According to HSE06, orthorhombic BaInP (space group Pnma, no. 62) has a computed VBM–CBM gap of 0.40 eV.

According to HSE06, cubic GaAl<sub>3</sub>N<sub>4</sub> (space group P-43m, no. 215) has a computed VBM–CBM gap of 4.63 eV. As measured, GaAl3N4 (alloy, P63mc) has a band gap of 5.2 eV (film, doped, 295 K, photoluminescence).

According to r2SCAN, orthorhombic BeSiS<sub>3</sub> (space group C222<sub>1</sub>, no. 20) has a computed VBM–CBM gap of 3.13 eV.

According to HSE06, SrY2O4 (space group Pnma) has a computed VBM–CBM gap of 5.31 eV. In experiments on it, the band gap is 6.1 eV (vacuum-ultraviolet reflectance).